Simulation summary

Calculations on UPd2Ge2 [I4/mmm] with r2SCAN meta-GGA yield a mean imaginary dielectric constant ε₂ due to interband transitions at wavelengths of 800 to 2500 nm of 33.
Calculations on C3H5N9O4 [P21/m] with r2SCAN+rVV10 yield a formation enthalpy of -0.10 eV per atom.
With r2SCAN meta-GGA, we obtain for Pt2Cu5 [C2/c] a Drude plasma frequency of 5.11 eV, a √⟨v_F²⟩ of 6.41 ×10⁵ m/s, a λ × ρ0 of 12.7 ×10⁻¹⁶ Ω m², a minimum plasma frequency of 4.37 eV, a Drude plasma energy (maximum over directions) of 5.86 eV and a ρλ product along the best axis of 10.2 ×10⁻¹⁶ Ω m².
With r2SCAN meta-GGA, we obtain for GeIrTe [P21/c] an energy offset between the first and second valence bands of 0.39 eV.
Calculations on FrSeH [I4/m] with r2SCAN+rVV10 yield a m*_DOS (electrons) of 0.26 m0, a Nc at 300 K of 3.2e+18 cm⁻³, a gap to the next-higher conduction band of 0.14 eV, a hole mass of 1.5 m0, a hole density-of-states effective mass of 2.2 m0 and a hole effective density of states (Nv) at 300 K of 8.3e+19 cm⁻³.
With r2SCAN meta-GGA, we obtain for CaLaCu2 [P63/mmc] a 450 nm reflectance of 45 %, a 550 nm reflectance of 50 %, a 633 nm reflectance of 59 % and a 650 nm reflectance of 60 %.
With r2SCAN meta-GGA, we obtain for MgGa4 [I4/mmm] a N(EF) of 0.31 per eV per atom.
Calculations on Au3Zn4 [R-3m] with r2SCAN meta-GGA yield a minimum gold–zinc bond distance d_min of 2.54 Å.
With r2SCAN meta-GGA, we obtain for CaMg2Ga2 [C2/m] a zz component of the Ca electric-field-gradient tensor in its principal axis system of 2.58 ×10²¹ V/m², an EFG asymmetry (Ca) of 0.34, a Ca quadrupolar coupling constant CQ (absolute value) of 2.55 MHz, a highest-frequency Ca NQR line of 0.540 MHz, a zz component of the Mg electric-field-gradient tensor in its principal axis system of -1.18 ×10²¹ V/m² and an EFG asymmetry (Mg) of 0.18.
With HSE06 hybrid DFT, we obtain for europium(II) hydride [Pnma] a theoretical band-gap energy of 1.74 eV. In the lab, it shows a band gap of 1.85 eV (optical absorption).
With r2SCAN + SOC, we obtain for Te2BrCl [C2/m] a valence-band spin splitting Δv of 0.00 meV, a VB spin-splitting coefficient α of 0.00 eV Å, a spin-orbit-induced spin splitting in the conduction band of 0.00 meV and a linear spin-splitting coefficient of the conduction band of 0.00 eV Å.
With r2SCAN meta-GGA, we obtain for Ti10GeSb6 [P-31m] an unscreened Drude plasma energy of 1.95 eV, a smallest principal Drude plasma energy ħω_p of 1.73 eV, a lowest bulk plasmon energy of 17.91 eV, a solar absorptance αs (opaque) of 46 %, a luminous transmittance T_lum for a 10 nm thin film of 30 % and a spectral extent of optical hyperbolicity of 0.00 eV.